DFT results

With DFT (PBEsol), we obtain for CaYIr2 (#123) a ΔEf of -0.40 eV atom⁻¹. With DFT-LDA, we obtain for ordered In0.25Ga0.75Sb (#8) an atomic volume of 29.6 Å³/atom. Calculations on GaAl4PN4 (P1) with DFT (PBEsol) yield a longitudinal sound velocity vl (polycrystalline) of 8.876 km s⁻¹, a speed of sound (shear waves, polycrystal) of 5.006 km s⁻¹ and an elastic-constant Debye temperature TD of 721.0 K. Calculations on IrCuAl2 (#225) with optB88-vdW yield a DOS near EF (about ±0.2 eV) of 0.362 states/eV per atom and a mean carrier speed at the Fermi energy of 8.291 10⁵ m/s. Calculations on RbSrMg4 (#216) with DFT-LDA yield a ΔEf of 0.05 eV atom⁻¹. With PET-OMat-S (machine-learned potential), we obtain for Mn4Pt4BiSb3 (#215) a lowest zone-center optical phonon frequency (negative if imaginary) of 72.19 cm⁻¹. With HSE06 hybrid DFT, we obtain for CuIn2AsSe2 (I-4m2) (-3% biaxial strain in the (001) plane) an atomic volume of 25.4 Å³/atom. With HSE03+SOC, we obtain for Sc2SiTe (#166) (+2% biaxial strain in the (10-10) plane) an atomic volume of 23.6 Å³/atom. With r²SCAN+D3(BJ), we obtain for Hf2PtSe3STe2 (#8) (+2% biaxial strain in the (001) plane) a lattice parameter a of 19.39 Å, a cell length b of 3.871 Å, a lattice constant c of 6.219 Å, a D_calc of 7.661 g cm⁻³, a mean nearest-neighbor separation of 2.591 Å and a minimum distance from Te to its nearest neighbors of 2.690 Å. Calculations on ordered Rb0.5Cs0.5YS2 (#187) with DFT (PBEsol) yield a me* of 0.51 m_e. With r2SCAN meta-GGA, we obtain for LaFeMnSi2 (#119) (remark: doubtful; without LO-TO splitting) an ω_max(Γ) of 373 cm⁻¹. With r2SCAN meta-GGA, we obtain for MgHfCu4 (#216) a ΔEf of -0.15 eV atom⁻¹. Calculations on MgCd3Te4 (I-42m) with HSE06 hybrid DFT yield a calculated lowest direct band-gap energy E_dir of 1.942 eV. Calculations on Cs4RbCuO2Te (P4/mmm) (+3.38% shear strain between [110] and [001]) with GW (G0W0 from r²SCAN) yield a calculated lowest direct band-gap energy E_dir of 1.724 eV. With r2SCAN meta-GGA, we obtain for Hf2VMo2 (#166) (+3.6% uniaxial strain along [11-20]) a lattice parameter a of 4.622 Å, a lattice constant c of 13.87 Å, a D_calc of 11.36 g cm⁻³, a mean nearest-neighbor separation of 2.667 Å, a minimum distance from V to its nearest neighbors of 2.760 Å and a maximum distance from V to its first-shell neighbors of 3.202 Å. Calculations on CsLiCd3O4 (#8) with HSE06 hybrid DFT yield an atomic volume of 16.1 Å³/atom. With RPA@r²SCAN, we obtain for MoRuRhSi (#139) (remark: doubtful: the cell and its end members may not have kept one structure) a formation energy referenced to the P4/mmm phases of MoRu2Si and MoRh2Si of -30.80 meV per atom. With evGW@r²SCAN, we obtain for rock-salt CdS (Fm-3m) (+2% biaxial strain in the (001) plane, other dimensions held) a calculated energy band gap of 1.23 eV. When unstrained CdS (phase not stated) is measured, the band gap is 2.4 eV (direct, bulk). With PET-OMAD-S (machine-learned potential), we obtain for Ag4SnSb (#12) (remark: without LO-TO splitting) an ω_max(Γ) of 170 cm⁻¹. With MACE-MPA-0 (machine-learned potential), we obtain for LuAgO (#129) a lowest zone-center optical phonon frequency (negative if imaginary) of 46.84 cm⁻¹. Calculations on InAl2P2Sb (Cm) with DFT (PBEsol) yield a ΔEf of -0.30 eV atom⁻¹. With r2SCAN meta-GGA, we obtain for Sr2PbO4 (#11) a ΔEf of -2.06 eV atom⁻¹. When Sr2PbO4 (Pbam) is measured, the formation enthalpy is -1565 kJ/mol (powder, 298.15 K, isoperibol solution calorimetry in 6M HCl). With PET-MAD-S 1.6 (machine-learned potential), we obtain for PtSbSe (#31) a ΔEf of -0.44 eV atom⁻¹. With DFT-LDA, we obtain for MgB2GeO6 (#148) (+4.5% biaxial strain in the (11-20) plane, other dimensions held) a strain energy per atom of 37.74 meV per atom and a mean biaxial stress (tension positive) of 13.99 GPa.